First-principles data

With PET-MAD-S 1.6 (machine-learned potential), we obtain for Zr3GeO8 (I-42m) (-2% biaxial strain in the (110) plane) a volume of 10.7 Å³/atom. As measured, unstrained Zr3GeO8 (I-42m) has a volume of 10.91 Å³/atom (diffraction).
Calculations on InGaP2 (Cmmm) with r2SCAN+D3(BJ) yield a volume of 23.8 Å³/atom.
With N12, we obtain for C4 Cs1 N4 Rb3 (Fmm2) a volume of 27.8 Å³/atom.
With DFT-r2SCAN, we obtain for In2GaAl2N5 (R3m) a volume of 12.6 Å³/atom.